Computed values

| compound | space group | system | expt. | method | remark | result |
|---|---|---|---|---|---|---|
| triclinic Sc2SO5 | No. 1 | at p = 5 GPa | - | hybrid DFT (HSE06) | - | density ρ 3.606 g/cm3; ⟨dNN⟩ 1.791 Å; mean radius of the first coordination shell around the scandium site 2.135 Å |
| rhombohedral LuPo (lutetium polonide) | No. 166 | - | - | DFT (PBEsol) | - | density ρ 10.94 g/cm3; ⟨dNN⟩ 3.101 Å; cell parameter a 4.092 Å; c 12.06 Å; average nearest-neighbor distance at the 6-coordinate Lu site 3.101 Å |
| cubic Zn2SiSe4 | No. 227 | - | - | DFT (PBEsol) | - | density ρ 5.421 g/cm3; ⟨dNN⟩ 2.412 Å; cell parameter a 10.52 Å; average nearest-neighbor distance at the 6-coordinate Zn site 2.594 Å |
| rhombohedral indium yttrium aluminum nitride InY2Al4N7 | No. 160 | - | - | DFT (r2SCAN) | - | density ρ 4.485 g/cm3; ⟨dNN⟩ 1.970 Å; cell parameter a 3.310 Å; c 58.38 Å; average nearest-neighbor distance at the 4-coordinate Y site 2.192 Å |
| InScN2 | P-3m1 | P-3m1 order with 25% unlike pairs | - | hybrid DFT (HSE06) | - | density ρ 5.575 g/cm3; ⟨dNN⟩ 2.150 Å; cell parameter a 3.723 Å; c 18.63 Å |
| tetragonal Ta2CrMo intermetallic | No. 123 | - | - | DFT (r2SCAN) | - | density ρ 13.48 g/cm3; ⟨dNN⟩ 2.732 Å; cell parameter a 4.456 Å; c 3.162 Å; average nearest-neighbor distance at the 8-coordinate Ta site 2.732 Å |
| tetragonal CoPd2Zn intermetallic | No. 99 | - | - | DFT (PBEsol) | - | density ρ 10.63 g/cm3; ⟨dNN⟩ 2.549 Å; cell parameter a 2.742 Å; c 7.004 Å; average nearest-neighbor distance at the 12-coordinate Pd site 2.701 Å |
| cubic LiNbCoAl intermetallic | No. 216 | -2.4% uniaxial deformation along [110] | - | hybrid DFT (HSE06) | - | density ρ 6.144 g/cm3; ⟨dNN⟩ 2.509 Å; minimum first-shell distance around Co 2.505 Å; maximum first-shell Co–neighbour separation r_max 2.567 Å; average strain perpendicular to the loading direction 0.588 % |
| orthorhombic Co5CuTi6 intermetallic | No. 65 | - | - | DFT (PBEsol) | - | density ρ 6.927 g/cm3; ⟨dNN⟩ 2.541 Å; cell parameter a 4.166 Å; b 12.51 Å; c 5.939 Å; average nearest-neighbor distance at the 14-coordinate Ti site 2.728 Å |
| tetragonal Fe12Ga2SiGe | No. 139 | spin-restricted | - | DFT (PBEsol) | - | density ρ 8.777 g/cm3; ⟨dNN⟩ 2.452 Å |
| MgZrRuRh | P-42m | - | - | DFT (r2SCAN) | - | density ρ 8.252 g/cm3; ⟨dNN⟩ 2.740 Å; cell parameter a 6.389 Å; c 6.301 Å |
| orthorhombic barium calcium oxide Ba3CaO4 | No. 65 | - | - | hybrid DFT (HSE06) | - | density ρ 5.541 g/cm3; ⟨dNN⟩ 2.618 Å; cell parameter a 7.602 Å; b 10.71 Å; c 3.800 Å; average nearest-neighbor distance at the 6-coordinate Ca site 2.587 Å |
| hexagonal Li3Y3AgCuZn | No. 174 | - | - | DFT (r2SCAN) | - | density ρ 4.513 g/cm3; ⟨dNN⟩ 2.817 Å; cell parameter a 7.173 Å; c 4.331 Å; average nearest-neighbor distance at the 12-coordinate Li site 3.082 Å |
| orthorhombic CaGa intermetallic | No. 62 | - | - | DFT (r2SCAN) | - | density ρ 3.468 g/cm3; ⟨dNN⟩ 2.860 Å; cell parameter a 8.115 Å; b 4.305 Å; c 6.021 Å; average nearest-neighbor distance at the 2-coordinate Ga site 2.592 Å |
| tetragonal strontium silver germanide SrAgGe3 | No. 107 | - | - | DFT (PBEsol) | - | density ρ 6.413 g/cm3; ⟨dNN⟩ 2.742 Å; cell parameter a 4.530 Å; c 10.43 Å; average nearest-neighbor distance at the 5-coordinate Ag site 2.597 Å |
| tetragonal Ag2CuSn2 intermetallic | No. 139 | - | - | DFT (r2SCAN) | - | density ρ 8.563 g/cm3; ⟨dNN⟩ 2.827 Å; cell parameter a 3.100 Å; c 20.85 Å; average nearest-neighbor distance at the 13-coordinate Sn site 3.347 Å |
| rhombohedral Ir4Fe intermetallic | No. 166 | - | - | DFT (r2SCAN) | doubtful: two programs disagree under PBEsol | density ρ 19.65 g/cm3; ⟨dNN⟩ 2.655 Å; c 32.81 Å; average nearest-neighbor distance at the 12-coordinate Fe site 2.667 Å |
| monoclinic CH3I | No. 14 | - | - | rVV10 | - | density ρ 3.001 g/cm3; ⟨dNN⟩ 1.309 Å; cell parameter a 4.362 Å; b 9.480 Å; c 8.049 Å; lattice angle β of the conventional cell 109.3 ° |
| tetragonal La4TiTeSe2 | No. 139 | - | - | DFT (PBEsol) | - | density ρ 6.304 g/cm3; ⟨dNN⟩ 3.013 Å; cell parameter a 6.187 Å; c 12.24 Å; average nearest-neighbor distance at the 6-coordinate Ti site 3.037 Å |
| cubic cesium sodium niobium oxide Cs3NaNb4O12 | No. 229 | - | - | hybrid DFT (HSE06) | - | density ρ 6.128 g/cm3; ⟨dNN⟩ 2.195 Å; cell parameter a 8.113 Å; average nearest-neighbor distance at the 12-coordinate Cs site 2.882 Å |
| double perovskite barium manganese tungstate | No. 225 | - | a = 8.187 Å (cubic double perovskite, 2 K, neutron powder diffraction) | DFT (PBEsol) | not the ground state | density ρ 7.497 g/cm3; ⟨dNN⟩ 2.144 Å; cell parameter a 8.143 Å; average nearest-neighbor distance at the 6-coordinate Mn site 2.137 Å |
| orthorhombic osmium oxide Os4O5 | No. 63 | - | - | DFT (r2SCAN) | - | density ρ 12.74 g/cm3; ⟨dNN⟩ 1.918 Å; cell parameter a 3.630 Å; b 7.893 Å; c 15.30 Å; average nearest-neighbor distance at the 6-coordinate Os site 2.259 Å |
| cubic IrAgZnGa intermetallic | No. 216 | - | - | DFT (PBEsol) | - | density ρ 12.50 g/cm3; ⟨dNN⟩ 2.658 Å; cell parameter a 6.138 Å; average nearest-neighbor distance at the 8-coordinate Ag site 2.658 Å |
| tetragonal BaSrZrTaO6 | No. 129 | - | - | DFT (r2SCAN) | - | density ρ 7.048 g/cm3; ⟨dNN⟩ 2.192 Å; cell parameter a 5.823 Å; c 8.241 Å |